RuBiO5 [P1, no. 1]
functional: r²SCAN+rVV10
bulk modulus K: 28 GPa

cubic perovskite NbSrO3
functional: r2SCAN
bulk modulus K: 190 GPa

Al3PdNb2 [P6_3/mmc, no. 194]
functional: r2SCAN
bulk modulus K: 168 GPa

PdRuZr2Sb2 [I-42d, no. 122]
functional: r2SCAN
bulk modulus K: 140 GPa

Ni3Mn3As2P [P-62m, no. 189]
functional: r2SCAN
bulk modulus K: 121 GPa

Ag3Sc3Sb4 [I-43d, no. 220]
functional: r2SCAN
bulk modulus K: 77 GPa

Ru2GaB2 [I4/mmm]
functional: r2SCAN
bulk modulus K: 255 GPa

SnAgAsS4 [Imma, no. 74]
functional: r2SCAN
bulk modulus K: 69 GPa

CuInAl4S8 [R3m]
functional: r2SCAN
bulk modulus K: 92 GPa

Au5Y4Ba [P4/mmm, no. 123]
functional: r2SCAN
bulk modulus K: 78 GPa

TlSe-type InTlTe2
functional: r²SCAN+rVV10
bulk modulus K: 27 GPa
measured: bulk modulus = 19.4 GPa (tetragonal TlSe-type (B37), powder, high-pressure synchrotron XRD)

Al3Zr5 [I4/mcm, no. 140]
functional: r2SCAN
bulk modulus K: 107 GPa

VSrP [P4/nmm, no. 129]
functional: r²SCAN+rVV10
bulk modulus K: 40 GPa

Nb3AsSe3 [P6_3/m, no. 176]
functional: r2SCAN
bulk modulus K: 84 GPa

HfMgSc2 [R-3m, no. 166]
functional: r2SCAN
bulk modulus K: 61 GPa

Al5Mn2V [I4/mmm, no. 139]
functional: r2SCAN
bulk modulus K: 109 GPa